Computed values

HfZr4N5 (I4/m), -1.5% uniaxial strain along [001] by DFT-LDA → V/N 11.4 Å³ per atom
rhombohedral magnesium iridium arsenide (MgIrAs$_2$) (R3m), at 6 GPa by DFT (PBE) → V/N 22.3 Å³ per atom
L12 Pt3Ga (Pm-3m) by PET-OMAD-S (machine-learned potential) → V/N 14.7 Å³ per atom; vs experiment: Pt3Ga (P4/mbm): volume = 14.76 Å³/atom (diffraction)
CsCl-type SiRu (Pm-3m), -0.8% biaxial strain in the (001) plane by AM05 → V/N 12.2 Å³ per atom